Calculations on Ni6AlS2 (I4mm) with vdW-DF yield a density of states within about 0.2 eV of the Fermi level of 0.600 states/eV per atom.

Calculations on rhombohedral Mg3Al2S6 (R3, no. 146) with PBEsol yield a formation energy of -1.24 eV/atom.

Calculations on orthorhombic Ba2MnSe4 (Fmmm, no. 69) (ε = -3% along [100], all other strain components zero) with PBEsol (remark: not the ground state; doubtful: the average over energy may be far from the value at the Fermi level itself, and can even change the other way) yield a density of states within about 0.4 eV of the Fermi level of 0.532 states/eV per atom.

With MEAM (force field), we obtain for hexagonal MnNi5 (P-62m, no. 189) (-0.75% equibiaxial strain in (0001)) a volume of 11.1 Å³/atom.

Calculations on orthorhombic PtFeCo6 (Cmmm, no. 65) with optPBE-vdW yield a density of states within about 0.2 eV of the Fermi level of 1.139 states/eV per atom, a spin polarisation near the Fermi level of -71.43 % and a largest spin moment on one atom of 2.715 μB.

Calculations on Ge5S2Se2Te (R3m) with PBEsol (remark: doubtful: it relaxed to a cell whose proportions differ from the given one's by over 8%) yield a calculated smallest direct gap of 0.313 eV.

Calculations on hexagonal Cs3Cl2Br (P-6m2, no. 187) (ε_[0001] = +1.6%, uniaxial) with PBEsol (remark: without LO-TO splitting) yield a highest zone-center phonon of 144 cm-1.

With PET-OMAD-S (machine-learned potential), we obtain for orthorhombic NbRuIrCu (Pmmm, no. 47) (+2.4% equibiaxial strain in (001)) a volume of 14.3 Å³/atom.

With r2SCAN+D3(BJ), we obtain for triclinic C8H12P4 (P-1, no. 2) (under an applied pressure of 1.5 GPa) a hole mass (harmonic mean over directions) of 1.191 m_e.

Calculations on hexagonal LiSr2AgP2 (P-6m2, no. 187) with PBEsol (remark: without LO-TO splitting) yield a highest zone-center phonon of 414 cm-1.

With PBEsol, we obtain for trigonal BaCd2P2 (P-3m1, no. 164) (-3% equibiaxial strain in (11-20)) (remark: without LO-TO splitting) a highest zone-center phonon of 279 cm-1. In experiments on unstrained BaCd2P2 (P-3m1), the highest zone-centre phonon is 262 cm⁻¹ (powder, Raman).

Calculations on trigonal NbW3Se7Te (P3m1, no. 156) (ε_[1-100] = +3%, uniaxial) with TM yield a density of states within about 0.4 eV of the Fermi level of 0.250 states/eV per atom.

Calculations on SrNiCuAu (Pm) (+1% biaxial strain in the (100) plane) with r2SCAN yield a longest distance from Au to its first shell of neighbours of 3.334 Å and a strain normal to the (100) plane of -1.035 %.

With PET-MAD-S 1.6+D3(BJ) (machine-learned potential), we obtain for hexagonal Sb2Si3S9 (P63/m, no. 176) (+1% equibiaxial strain in (0001)) an energy relative to the unstrained cell of 0.867 meV/atom and a mean in-plane stress, positive in tension of 0.546 GPa.

With evGW0@r2SCAN, we obtain for tetragonal CuSc4AlTe8 (P-42m, no. 111) a calculated band gap of 1.95 eV.

Calculations on hexagonal VCo3B2 (P6/mmm, no. 191) with LDA yield a density of states within about 0.2 eV of the Fermi level of 0.813 states/eV per atom.

With PBEsol, we obtain for trigonal Ge5SnS5Se (P3m1, no. 156) (-3% equibiaxial strain in (10-10)) (remark: doubtful: the cells may differ in a second way, such as a distortion that only some of them made, so their differences needn't come from the stated change) a volume of 20.0 Å³/atom.

With HSE06+D3(BJ), we obtain for monoclinic HfPt2Se4Te2 (Cm, no. 8) a calculated band gap of 0.46 eV.

With PBEsol+DMFT, we obtain for tetragonal SrPdZnAsSb (P4/nmm, no. 129) a largest lasting moment of a d shell in the paramagnet of 0.020 μB, a largest instantaneous moment of a d shell of 0.635 μB and a mass enhancement of the quasiparticles of 1.011.

Calculations on cubic Ba2MnMoO6 (Fm-3m, no. 225) with LDA (remark: doubtful) yield a volume of 12.1 Å³/atom. Experimentally, it has a volume of 13.69 Å³/atom (diffraction).

With LDA, we obtain for Co5Ni (Cmmm) (-0.8% uniaxial strain along [100]) a magnetic moment of 1.43 μB/atom.

Calculations on CrTlF6 (R-3) (on the lattice of MoTlF6) with r2SCAN (remark: doubtful) yield a bulk modulus of 38 GPa.

Calculations on triclinic C12H12N2Te2 (P-1, no. 2) (under an applied pressure of 1 GPa) with r2SCAN yield an electron effective mass of 1.04 m_e.

Calculations on layered perovskite Rb2NiF4 (up-up-down spin configuration) with EV93 yield a largest spin moment on one atom of 1.738 μB.